DFT results

formula & space group & system & functional & volume [Å³ per atom] & experiment \\
\hline
RuCo$_{3}$Si$_{4}$ & R3, rhombohedral & - & SevenNet-l3i5 (machine-learned potential) & 11.5 & - \\
NiAl$_{6}$ & R$\bar{3}$m, rhombohedral & - & GGA-PBEsol & 15.0 & - \\
InVTe$_{3}$ & P3m1, trigonal & +2% biaxial strain in the (0001) plane & PBE+D3(BJ) & 30.2 & - \\
CoTe & P6$_{3}$/mmc, hexagonal & - & CHGNet 0.3.0 (machine-learned potential) & 17.5 & - \\
rock-salt LaTe & Fm-3m & - & DFT-LDA & 32.3 & volume 33.32 Å³/atom (diffraction) \\
YScO$_{3}$ & P3m1, trigonal & at 4.5 GPa & r²SCAN & 12.0 & - \\
Si$_{2}$GeO$_{6}$ & C222, orthorhombic & +1.5% biaxial strain in the (001) plane & SevenNet-l3i5 (machine-learned potential) & 15.0 & - \\
TaWC$_{2}$ & R$\bar{3}$m, rhombohedral & -1.2% uniaxial strain along [1-100] & MACE-MPA-0 (machine-learned potential) & 10.8 & - \\
MoPt & Pmma, orthorhombic & - & PET-OMAD-S (machine-learned potential) & 14.9 & - \\
Ge$_{3}$SiO$_{8}$ & P2, monoclinic & - & PET-OMat-S+D3(BJ) (machine-learned potential) & 9.0 & - \\
γ-Nb$_{4}$N$_{3}$ & I4/mmm, tetragonal & +3% biaxial strain in the (100) plane & PET-OMat-S (machine-learned potential) & 12.8 & - \\
GaAl$_{6}$N$_{7}$ & R3m, rhombohedral & at 10 GPa & PBE+D3 & 10.2 & - \\
AuNi3Sn4 & Pmma & - & r²SCAN & 18.4 & - \\
In3GaSb4 & Amm2 & at 6 GPa & PET-OMat-S+D3(BJ) (machine-learned potential) & 29.9 & - \\
NbMoReWS$_{8}$ & Pmm2, orthorhombic & - & PBE+D3(BJ) & 17.2 & - \\
Hf3Zr3Al6C10 & P3m1 & at 10 GPa & GGA-PBE & 11.6 & - \\
InAl$_{2}$As$_{2}$P & P3m1, trigonal & - & PET-OMat-S (machine-learned potential) & 24.4 & - \\
β-tridymite SiO$_{2}$ & - & at 6 GPa & GGA-PBE & 16.7 & SiO2 (P63/mmc) at ambient pressure: volume 15.23 Å³/atom (diffraction) \\
FeCo$_{3}$ & Pmmm, orthorhombic & - & EAM (force field) & 11.2 & - \\
rutile GeO$_{2}$ & - & at 5 GPa & PET-OMat-S (machine-learned potential) & 9.5 & GeO2 (P42/mnm) at ambient pressure: volume 9.26 Å³/atom (diffraction) \\
WReS$_{2}$Se$_{2}$ & Pm, monoclinic & - & PBE+D3(BJ) & 18.4 & - \\
Nb$_{4}$AlC$_{3}$ & P6$_{3}$/mmc, hexagonal & -1.5% uniaxial strain along [1-100] & PET-OMat-S (machine-learned potential) & 13.1 & - \\
Li2CuIn & Fm-3m & - & PBEsol+D3(BJ) & 13.6 & - \\
Cs4SnPbCl12 & P4/mmm & - & PET-MAD-S 1.6 (machine-learned potential) & 32.2 & - \\
MoRe$_{3}$S$_{4}$Te$_{4}$ & R3m, rhombohedral & - & PET-MAD-S 1.6 (machine-learned potential) & 21.6 & - \\
wurtzite BeS & P6$_{3}$mc, hexagonal & at 5 GPa & PET-OMat-S (machine-learned potential) & 13.8 & - \\
GdFe$_{2}$Ge$_{2}$ & I4/mmm, tetragonal & - & GGA-PBEsol & 15.7 & - \\
CaLaSn6 & P4/mmm & -2% biaxial strain in the (110) plane & PET-OMAD-S (machine-learned potential) & 25.6 & - \\
LaGaAs & I$\bar{4}$m2, tetragonal & -2% biaxial strain in the (100) plane & PBE+D3(BJ) & 23.0 & - \\
TlGa$_{3}$AlP$_{5}$ & R3m, rhombohedral & - & PET-MAD-S 1.6+D3(BJ) (machine-learned potential) & 21.3 & - \\
CuPt-ordered Ga$_{2}$AsSb & - & - & GGA-PBE & 26.9 & - \\
TiNiSi$_{4}$ & F222, orthorhombic & at 20 GPa & rev-vdW-DF2 & 12.0 & - \\